Simulation summary

At the r2SCAN0 level, Ba3P3O10Cl in Pca21, orthorhombic shows an atomic volume of 16.5 Å^3/atom. As measured, Ba3P3O10Cl (Pca21) has a volume of 16.64 Å³/atom (293 K, diffraction).

According to r2SCANh, DyFeO3 orthoferrite (remark: 4f levels left out) has a calculated band gap of 3.06 eV. Experimentally, DyFeO3 (Pnma) has a band gap of 2.1 eV (nanostructure).

At the r2SCAN+D4 level, OsGe2 in C2/m shows an atomic volume of 15.6 Å^3/atom.

According to B3LYP, scheelite-type CaMoO4 in I41/a, tetragonal (remark: of the electrons alone, at long wavelengths) has an index of refraction (n) of 1.86 and an optical anisotropy Δn of 0.00245. Experiment gives it a refractive index of 1.974 (powellite, tetragonal, at 589 nm) and a size of the birefringence of 0.011 (powellite, at 589 nm).

According to DFT (PBEsol), RuO2 in P42/mnm, tetragonal has a cell length a of 4.468 Å. Experiment gives it a = 4.51, c = 3.11 Å (tetragonal).

According to B3LYP, Rb3Ta2AsS11 in Cc, monoclinic has a calculated minimum direct energy gap of 3.29 eV. In experiments on it, the optical gap is 2.21 eV (powder, electronic absorption spectroscopy).

At the r2SCANh level, montebrasite (LiAl(PO4)(OH)) shows a calculated minimum direct energy gap of 7.80 eV.

According to r2SCAN+D4, LaAgSb2 in P4/nmm, tetragonal has a formation energy per atom of -0.86 eV/atom.

At the SCAN level, L12 TiRh3 shows a formation energy per atom of -0.72 eV/atom.

According to r2SCAN0, klockmannite CuSe in P63/mmc, hexagonal has an atomic volume of 19.9 Å^3/atom. Experiment gives CuSe (P63/mmc) a volume of 19.31 Å³/atom (diffraction).

According to vdW-DF2, Fe3Al2Si3O12 in Ia-3d, cubic has a formation energy per atom of -2.49 eV/atom. Experiment gives Fe3Al2Si3O12 (Ia-3d) a formation enthalpy of -5265.5 kJ/mol (almandine, 298.15 K).

According to r2SCAN meta-GGA, pyrochlore Y2Ti2O7 (remark: the highest polar mode's) has a Γ-point TO mode frequency of 544 cm-1.

At the rev-vdW-DF2 level, Mn3Sn in P63/mmc, hexagonal shows an atomic volume of 13.9 Å^3/atom. In the lab, it shows a volume of 15.77 Å³/atom (diffraction).

According to r2SCAN-L, Th3N4 in R-3m, rhombohedral has an atomic volume of 17.0 Å^3/atom. Experiment gives it a volume of 16.96 Å³/atom (diffraction).

At the B3LYP level, AgTaO3 in R3c shows a formation energy per atom of -2.25 eV/atom.

At the r2SCAN+D3 level, bismuthinite (Bi2S3) in Pnma shows a highest Γ-point phonon frequency including LO-TO splitting of 306 cm-1.

At the HSE06 hybrid DFT level, Cd2SnO4 in Pbam, orthorhombic shows a calculated band gap of 2.09 eV.

At the RPBE level, NaLiHSiB3O8 in P21/c, monoclinic shows an atomic volume of 10.8 Å^3/atom. Experiment gives it a volume of 9.90 Å³/atom (298 K, diffraction).

At the DD-r2SCANH with spin-orbit coupling level, NaLuS2 in R-3m, rhombohedral (at the r2SCAN geometry) shows a calculated band gap of 3.90 eV.

According to SCAN, B1 KCl has a P-wave velocity of 4.26 km/s, a shear-wave speed of 2.38 km/s and a θ_D of 243 K. Measurements on it find a longitudinal speed of sound of 3.946 km/s (rock salt, 298 K, Hill average from single-crystal elastic constants, ultrasonic pulse), a transverse speed of sound of 2.196 km/s (rock salt, single crystal, 298 K, Hill average of single-crystal elastic constants, ultrasonic pulse) and a Debye temperature of 233 K (from elastic constants at 0 K).

At the r2SCAN0 level, dolomite CaMg(CO3)2 in R-3 (remark: of the electrons alone, at long wavelengths) shows an index of refraction (n) of 1.59 and an optical anisotropy Δn of 0.154. Experimentally, CaMg(CO3)2 (R-3) has a refractive index of 1.622 (dolomite, single crystal, at 589 nm, mean of principal indices) and a size of the birefringence of 0.179 (dolomite, at 589 nm).

According to MS2, TbN in Fm-3m, cubic has a formation energy per atom of -1.73 eV/atom. Experiment gives it a formation enthalpy of -350 kJ/mol, or -1.8 eV/atom (powder, 298 K, oxide melt solution calorimetry).

At the DFT (PBE) level, A15 Nb3Sn in Pm-3n shows a bulk modulus B_0 of 164 GPa. In experiments on it, the bulk modulus is 165 GPa (A15, 35 K, adiabatic).

At the r2SCAN meta-GGA level, Cu2O(SO4) in C2/m shows an atomic volume of 11.9 Å^3/atom. In the lab, it shows a volume of 11.94 Å³/atom (diffraction).